## Y2Ni2Cu in Immm
HSE results
bulk modulus B$_{0}$: 90 GPa

## MgSnO$_{3}$ in R3c, #161
HSE results
calculated smallest valence-to-conduction band gap at the same k-point: 4.268 eV

## SnB2TiSe6 in R-3
SOGGA results
formation energy: -0.29 eV/atom

## Cd$_{2}$GeO$_{4}$ in C2/m, #12
EV93 results
CBM effective mass: 0.19 m0
expt.: Cd2GeO4 (amorphous): electron mass = 0.33 m_e

## NaCdAsO$_{4}$ in I-4, #82, using the NaZnAsO$_{4}$ cell parameters
HSE results
calculated band gap: 4.22 eV

## Mn$_{2}$NiGe in P4/mmm, #123
GGA-PBEsol results
average volume per atom: 11.7 Å³ per atom

## HfCoGe$_{2}$Si$_{2}$ in R3m, #160
HSE results
formation energy: -0.24 eV/atom

## ordered Mg$_{0.5}$Zn$_{0.5}$S in Pmc2$_{1}$, #26
CHGNet 0.3.0 (machine-learned potential) results
average volume per atom: 21.7 Å³ per atom

## ScZr2Si in I-4m2, on the lattice of ScZr2Al
HSE results
softest optical mode frequency at q = 0 (negative if unstable): 107.1 cm⁻¹

## RbKLi2Se2 in P4mm
r²SCAN results
remark: doubtful
orientationally averaged effective hole mass (harmonic average): 1.006 m0

## VP2 in C2/m, +1.6% uniaxial strain along [001], other dimensions held
r²SCAN results
average nearest-neighbor distance: 2.377 angstrom
minimum distance from V to its nearest neighbors: 2.428 angstrom
d$_{max}$ from V to its first coordination shell: 3.112 angstrom

## Mg2Mn5STe6 in R3m
GGA-PBEsol results
remark: not the ground state; without LO-TO splitting
highest phonon wavenumber at q = 0 (without LO–TO splitting): 346 cm⁻¹

## SnSi$_{5}$C$_{6}$ in P1, #1
DFT-LDA results
remark: doubtful: the gap is so narrow that the bands may be inverted
orientationally averaged effective hole mass (harmonic average): 0.454 m0

## Ga$_{4}$Al$_{2}$AsP$_{5}$ in Cm, #8
GGA-PBEsol results
empirical-model Hv: 7.197 GPa
speed of sound (longitudinal, polycrystalline): 6.221 km s⁻¹
transverse elastic wave velocity in the polycrystal: 3.553 km s⁻¹
Debye temperature Θ$_{D}$ from the average sound velocity: 428.6 K

## Mg$_{3}$LaAl$_{8}$ in P3m1, #156
GGA-PBEsol results
elastic stiffness c33: 123.8 GPa
elastic stiffness c44: 33.55 GPa
ν$_{H}$: 0.279
speed of sound (longitudinal, polycrystalline): 6.029 km s⁻¹
transverse elastic wave velocity in the polycrystal: 3.337 km s⁻¹
Debye temperature Θ$_{D}$ from the average sound velocity: 411.6 K

## SrMg$_{2}$Y in Fm-3m, #225
TPSS results
average volume per atom: 31.2 Å³ per atom

## NaZnIrH6 in F-43m
GGA-PBEsol results
CBM effective mass: 0.60 m0

## K$_{2}$Na$_{4}$BiAs in Pmm2, #25
r²SCAN results
remark: without LO-TO splitting
highest phonon wavenumber at q = 0 (without LO–TO splitting): 206 cm⁻¹

## ordered Mg$_{0.75}$Zn$_{0.25}$S$_{0.25}$Te$_{0.75}$ in Pmm2, #25
GGA-PBEsol results
CBM effective mass: 0.18 m0

## ScIn2AlN4 in Amm2, at 12 GPa
HSE results
calculated band gap: 2.64 eV

## HgPtCl$_{6}$ in C2/m, #12
MACE-MPA-0+D3(BJ) (machine-learned potential) results
Hill-averaged shear modulus G$_{H}$: 8.31 GPa
Hill Young's modulus E$_{H}$: 21.66 GPa
ν$_{H}$: 0.303

## IrRh$_{3}$ in I4/mmm, #139
PET-OMAD-S (machine-learned potential) results
average volume per atom: 13.6 Å³ per atom

## CaIn2SiGe in C2/m
HSE results
average volume per atom: 24.8 Å³ per atom

## ZrTiVSi6 in Cm
GGA-PBEsol results
density ρ: 4.653 g/cc
average nearest-neighbor distance: 2.584 angstrom
lattice parameter along the a axis: 4.528 angstrom
b lattice parameter: 8.381 angstrom
c-axis length: 6.896 angstrom
conventional unit cell angle β: 102.0 °

## Sr$_{3}$AsSb in Pmmn, #59
r2SCANh+SOC results
calculated band gap: 1.57 eV

## rhombohedral graphite (C) in R-3m, #166, at a pressure of 2 GPa
vdW-DF3-opt1 results
average volume per atom: 8.3 Å³ per atom
expt.: C (R-3m) at ambient pressure: volume = 8.74 Å³/atom (diffraction)

## tetragonal BaPbO$_{3}$
r²SCAN results
softest optical mode frequency at q = 0 (negative if unstable): -43.32 cm⁻¹

## Hf$_{2}$N$_{2}$Se in Immm, #71
HSE06+BSE results
real part of the complex refractive index at 589 nm with excitonic effects: 3.003

## Ti2MoCN2 in I4/mmm
PET-OMAD-S (machine-learned potential) results
Hill-averaged shear modulus G$_{H}$: 155.1 GPa
Hill Young's modulus E$_{H}$: 388.7 GPa
elastic stiffness c11: 492.2 GPa
elastic stiffness c12: 238.1 GPa
elastic stiffness c13: 102.7 GPa
elastic stiffness c33: 501.3 GPa

## Sr4As2O in I4mm
GGA-PBEsol results
remark: without LO-TO splitting
highest phonon wavenumber at q = 0 (without LO–TO splitting): 353 cm⁻¹

## YCoAl$_{2}$ in Cmcm, #63
GGA-PBEsol results
DOS near E$_{F}$ (about ±0.2 eV): 0.772 states/eV per atom

## ordered Mg$_{0.5}$Cd$_{0.25}$Zn$_{0.25}$S in Cm, #8
SevenNet-0 (machine-learned potential) results
formation energy: -1.06 eV/atom